Simulation summary

[PBEsol+SOC] tetragonal Ti4CuHg3 (I4/mmm, #139): magnetization M = 0.35 Bohr magnetons per atom
[HISS] monoclinic MgZn2STeSe (C2, #5): computed bandgap = 2.85 eV
[HSE03+SOC] Au2AgCu (Cmmm): computed bandgap = 0.00 eV
[rVV10] orthorhombic GeClBr (Pnma, #62), on the lattice of GeClI: computed bandgap = 2.55 eV
[r2SCAN+SOC] tetragonal MnZnSi (P4/nmm, #129) (remark: not the ground state): magnetization M = 0.74 Bohr magnetons per atom
[MACE-MPA-0 (machine-learned potential)] hexagonal IrAl6Si2 (P-62m, #189): isotropic shear modulus μ (Hill approximation) = 24.94 GPa, aggregate Young's modulus Y (VRH) = 69.23 GPa, C11 = 145.9 GPa, C12 = 96.31 GPa, C13 = 81.53 GPa, C33 = 122.8 GPa
[BEEF-vdW] orthorhombic Sr3PdAs4 (Immm, #71): near-Fermi-level density of states (DOS, window half-width ≈ 0.2 eV) = 0.319 states/eV per atom
[LAK] HfZr4Ag (P4/mmm): near-Fermi-level density of states (DOS, window half-width ≈ 0.2 eV) = 1.009 states/eV per atom
[optB86b-vdW] monoclinic Bi2STeSe (P2/m, #10) (remark: doubtful: the gap is so narrow that the bands may be inverted): average electron effective mass = 0.10 m0
[r²SCAN] WC-type niobium mononitride (P-6m2, #187), +2.4% shear strain between [11-20] and [0001]: mean nearest-neighbor separation = 2.208 Å, minimum first-shell distance around N = 2.208 Å, maximum first-shell bond length around nitrogen = 2.254 Å
[r²SCAN] orthorhombic SnGe2C (Pmm2, #25) (remark: doubtful: the k-mesh, or the interpolation on it, may be too coarse): cell parameter a = 3.301 Å, b = 4.053 Å, lattice parameter c = 5.725 Å, average distance from C to its 2 nearest neighbors = 1.997 Å
[HSE06+D3(BJ)] trigonal HfZrS3Te (P3m1, #156): C33 = 57.62 GPa, C44 = 16.64 GPa, VRH Poisson's ratio = 0.212
[r²SCAN] rhombohedral Sn3GeSi (R3m, #160), +3.6% shear strain between [1-100] and [0001] (remark: without LO-TO splitting): highest optical phonon frequency at Γ = 359 1/cm
[PET-OMAD-S (machine-learned potential)] trigonal ZrSiC2 (P3m1, #156) (remark: without LO-TO splitting): highest optical phonon frequency at Γ = 762 1/cm
[HISS] quaternary Heusler CrFeCoGe (F-43m, #216): magnetization M = 1.68 Bohr magnetons per atom [lab value: saturation moment per atom = 0.75 μB (polycrystal, 5 K, M(H) in a PPMS)]
[HSE06] Ti6MoWCo4 (I4/mmm): near-Fermi-level density of states (DOS, window half-width ≈ 0.4 eV) = 0.569 states/eV per atom
[HSE06] tetragonal Ir3Ga2Al (P4/mmm, #123), -0.75% biaxial strain in the (001) plane: elastic strain energy = 1.772 meV/atom, average in-plane stress (σxx + σyy)/2 (tensile > 0) = -2.921 GPa
[r²SCAN] orthorhombic V5Si (Cmmm, #65): ΔHf = -0.28 eV per atom
[r²SCAN] rhombohedral Pb4Hg2SnTe7 (R3m, #160): ΔHf = -0.32 eV per atom
[PBEsol+DMFT] trigonal TaVSiC3 (P3m1, #156): largest local d moment surviving at long times in the paramagnet = 0.187 μ_B, largest unscreened (instantaneous) d-shell local moment = 1.671 μ_B, quasiparticle mass enhancement = 1.139
[r²SCAN] tetragonal YSc4 (I4/mmm, #139): computed bandgap = 0.00 eV
[r2SCAN+SOC] Ba2Zn2SiGa (P-6m2): near-Fermi-level density of states (DOS, window half-width ≈ 0.2 eV) = 0.522 states/eV per atom
[r²SCAN] ZrGe2O6 (P-31m): ΘD (elastic) = 702.7 K
[optB88-vdW] hexagonal TiPdIn (P6_3/mmc, #194), on the lattice of TiPdAl: computed bandgap = 0.00 eV